Computed values

formula, space group, case, method, remark, result, expt.
MnFeZn2, I4/mmm, at 3 GPa, HSE, -, volume per atom 14.0 Å3/atom, -
GaSCl, Amm2, -, HSE12, -, calculated smallest valence-to-conduction band gap at the same k-point 4.631 eV, -
LiSc4Ir2, No. 166, -, HSE, -, DOS near EF (about ±0.2 eV) 0.701 states/eV per atom, -
NaLi2AcP2, P-3m1, -, GGA-PBEsol, -, arithmetic mean of the Voigt and Reuss shear moduli 42.30 GPa; isotropic Young's modulus in the Voigt–Reuss–Hill (VRH) scheme 100.2 GPa; elastic modulus C11 113.5 GPa; elastic modulus C12 25.57 GPa; elastic modulus C13 26.09 GPa, -
thortveitite-type Sc2Ge2O7, No. 12, -, r²SCAN, doubtful, me* 0.59 mₑ, -
WRhNi2, No. 139, -1.5% biaxial strain in the (100) plane, WC, "doubtful: the average over energy may be far from the value at the Fermi level itself, and can even change the other way", DOS near EF (about ±0.2 eV) 0.716 states/eV per atom, -
Li2O, Pnma, -1.5% biaxial strain in the (100) plane, GGA-PBEsol, -, reciprocal of the direction-averaged inverse hole effective mass 1.470 mₑ; elastic strain energy 2.562 meV per atom; half-trace of the in-plane stress tensor (compression negative) -2.921 GPa, -
NaHSe, No. 9, -, r²SCAN, doubtful: it relaxed to a cell whose proportions differ from the given one's by over 8%, strong-absorption onset (α = 10 μm⁻¹) 4.825 eV; R(589 nm) 7.877 %; refractive index at a wavelength of 589 nm 1.780; optical extinction coefficient at a wavelength of 589 nm 0.000; refractive index at a wavelength of 193 nm 2.070; optical extinction coefficient at a wavelength of 193 nm 1.004, -
TaMoC2, No. 187, +4.5% shear strain between [0001] and [11-20], r²SCAN, -, average nearest-neighbour interatomic distance 2.180 Å; shortest Ta–neighbor distance in the first coordination shell 2.217 Å; longest Ta–neighbour distance in the first coordination sphere 2.330 Å, -
KLaZrSnO6, No. 82, -, HSE06@PBE, -, calculated smallest valence-to-conduction band gap at the same k-point 5.978 eV, -
Mg2HgCdSe4, P3m1, -, PET-OMat-S+D3(BJ) (machine-learned potential), -, volume per atom 27.5 Å3/atom, -
Ga2AlN3, No. 156, +2% biaxial strain in the (0001) plane, LDA, -, calculated smallest valence-to-conduction band gap at the same k-point 2.399 eV, "Ga2AlN3 (alloy, P63mc): band gap 4.09 eV (film, photoluminescence peak)"
ordered In0.6Ga0.4N, No. 12, -, PET-OMAD-S (machine-learned potential), without LO-TO splitting, highest phonon wavenumber at q = 0 (without LO–TO splitting) 568 1/cm, -
BaSr2Sc2O6, No. 139, -, GGA-PBEsol, -, calculated smallest valence-to-conduction band gap at the same k-point 2.031 eV, -
Li2BiSbS2Cl4, No. 38, -, DD-r2SCANH, -, strong-absorption onset (α = 10 μm⁻¹) 4.240 eV; R(589 nm) 16.91 %; refractive index at a wavelength of 589 nm 2.397; optical extinction coefficient at a wavelength of 589 nm 0.000; refractive index at a wavelength of 193 nm 2.258; optical extinction coefficient at a wavelength of 193 nm 2.198, -
MgScNO, Pbcm, at 3 GPa, HSE, -, unit cell dimension a 7.269 Å; lattice constant b 6.082 Å; length of lattice vector c 4.368 Å; theoretical density 3.414 g/cm^3; average nearest-neighbour interatomic distance 2.038 Å; shortest N–neighbor distance in the first coordination shell 2.074 Å, -